Calculated properties

Cu2Sc2Se2TeS in P1 was studied in PET-OMAD-S (machine-learned potential), where its bulk modulus equals 67 GPa.
Within vdW-DF, Br6TiZn in Fm-3m is found to have a bulk modulus of 28 GPa.
BeSe2Te4Zn5 in P3m1 was studied in PET-MAD-S 1.6 (machine-learned potential), where its bulk modulus equals 52 GPa.
HfMnRhGe in F-43m was studied in PBEsol, where its bulk modulus equals 211 GPa.
Within r2SCAN, Co3GeMn2 in P-3m1 (at 6 GPa) is found to have a bulk modulus of 239 GPa.
AgZn5 in Cmmm was studied in LDA, where its bulk modulus equals 123 GPa.
FeZn7 in Fm-3m was studied in PBEsol, where its bulk modulus equals 113 GPa.
Within PBEsol, Cd2HgMgTe4 in P3m1 is found to have a bulk modulus of 40 GPa.
Within SevenNet-0 (machine-learned potential), Al6CoPt in R3m is found to have a bulk modulus of 104 GPa.
Within MACE-MPA-0 (machine-learned potential), NiPt5Zn4 in P4/mmm is found to have a bulk modulus of 179 GPa.
γ-InSe in R3m was studied in r²SCAN+D3(BJ), where its bulk modulus equals 27 GPa. In experiments on it, the bulk modulus is 24 GPa (3-layer polytype, single crystal, single-crystal X-ray diffraction under pressure).
ZrMn6GaSn5 in P-6m2 was studied in r2SCAN, where its bulk modulus equals 76 GPa.